Simulation summary

PET-OMat-S (machine-learned potential) run on Ir3V (P6_3/mmc) (remark: without LO-TO splitting) finished: highest phonon wavenumber at q = 0 (without LO–TO splitting) = 242 1/cm
r2SCAN+rVV10 run on WO2F2 (tungsten difluoride dioxide) (Cmcm) (remark: without LO-TO splitting) finished: highest phonon wavenumber at q = 0 (without LO–TO splitting) = 834 1/cm
PET-OMAD-S (machine-learned potential) run on Rh2Ta (Cmmm), under biaxial strain of +1.6% in the (001) plane, other dimensions fixed (remark: without LO-TO splitting) finished: highest phonon wavenumber at q = 0 (without LO–TO splitting) = 214 1/cm
GGA-PBEsol run on α-PbO2-type SnO2 (Pbcn) (remark: without LO-TO splitting) finished: highest phonon wavenumber at q = 0 (without LO–TO splitting) = 713 1/cm [observed: SnO2 (rutile (cassiterite), P42/mnm): highest zone-centre phonon 773 cm⁻¹ (Raman)]
r2SCAN meta-GGA run on GaAgCsFrCl6 (F-43m), lattice fixed to that of FrCsAgInCl6 (remark: without LO-TO splitting) finished: highest phonon wavenumber at q = 0 (without LO–TO splitting) = 257 1/cm
MACE-MPA-0 (machine-learned potential) run on TiSiO4 (titanium orthosilicate) (F-43m) (remark: without LO-TO splitting) finished: highest phonon wavenumber at q = 0 (without LO–TO splitting) = 1008 1/cm
GGA-PBEsol run on ZnRh2Co (Cmmm), lattice fixed to that of IrRh2Zn (remark: without LO-TO splitting) finished: highest phonon wavenumber at q = 0 (without LO–TO splitting) = 238 1/cm
PET-OMat-S (machine-learned potential) run on RuLu2Ca (P4/mmm) (remark: without LO-TO splitting) finished: highest phonon wavenumber at q = 0 (without LO–TO splitting) = 167 1/cm
GGA-PBEsol run on AlGa3BAs5 (Imm2) (remark: without LO-TO splitting) finished: highest phonon wavenumber at q = 0 (without LO–TO splitting) = 565 1/cm
r2SCAN meta-GGA run on Ag4ScZr3 (I4mm) (remark: without LO-TO splitting) finished: highest phonon wavenumber at q = 0 (without LO–TO splitting) = 231 1/cm
PET-OMAD-S (machine-learned potential) run on Nb2VTiN2 (Imm2) (remark: without LO-TO splitting) finished: highest phonon wavenumber at q = 0 (without LO–TO splitting) = 685 1/cm
r2SCAN+D3(BJ) run on SnSe2 (R-3m) (remark: without LO-TO splitting) finished: highest phonon wavenumber at q = 0 (without LO–TO splitting) = 253 1/cm
PET-OMAD-S (machine-learned potential) run on CaAl2La (Fm-3m) (remark: without LO-TO splitting) finished: highest phonon wavenumber at q = 0 (without LO–TO splitting) = 223 1/cm
GGA-PBEsol run on SrSeO4 (strontium selenate) (I4_1/amd) (remark: without LO-TO splitting) finished: highest phonon wavenumber at q = 0 (without LO–TO splitting) = 858 1/cm
SevenNet-l3i5 (machine-learned potential) run on AlZr2Sc (P4/mmm) (remark: without LO-TO splitting) finished: highest phonon wavenumber at q = 0 (without LO–TO splitting) = 245 1/cm
SevenNet-0 (machine-learned potential) run on CuNi4Ti (F-43m), lattice fixed to that of ScNi4Cu (remark: without LO-TO splitting) finished: highest phonon wavenumber at q = 0 (without LO–TO splitting) = 372 1/cm
GGA-PBEsol run on ZnPtHfMg (F-43m), at 15 GPa (remark: without LO-TO splitting) finished: highest phonon wavenumber at q = 0 (without LO–TO splitting) = 316 1/cm
r2SCAN meta-GGA run on Ru5Ge (P-3m1) (remark: without LO-TO splitting) finished: highest phonon wavenumber at q = 0 (without LO–TO splitting) = 237 1/cm
r2SCAN+rVV10 run on 2H-tungsten ditelluride, +1.6% [0001] uniaxial strain, lateral dimensions fixed (remark: without LO-TO splitting) finished: highest phonon wavenumber at q = 0 (without LO–TO splitting) = 246 1/cm
HSE06 hybrid DFT run on HfY2P3 (P-3m1) (remark: without LO-TO splitting) finished: highest phonon wavenumber at q = 0 (without LO–TO splitting) = 348 1/cm
GGA-PBEsol run on SnSrBa2Se3S (Pm) (remark: without LO-TO splitting) finished: highest phonon wavenumber at q = 0 (without LO–TO splitting) = 195 1/cm
GGA-PBEsol run on CoAu2CuSn2 (Immm), -1.5% uniaxial strain along [100] (remark: not the ground state; without LO-TO splitting) finished: highest phonon wavenumber at q = 0 (without LO–TO splitting) = 202 1/cm
GGA-PBEsol run on InKO2 (R-3m) (remark: without LO-TO splitting) finished: highest phonon wavenumber at q = 0 (without LO–TO splitting) = 468 1/cm
PET-MAD-S 1.6 (machine-learned potential) run on InYSTe (R3m) (remark: without LO-TO splitting) finished: highest phonon wavenumber at q = 0 (without LO–TO splitting) = 231 1/cm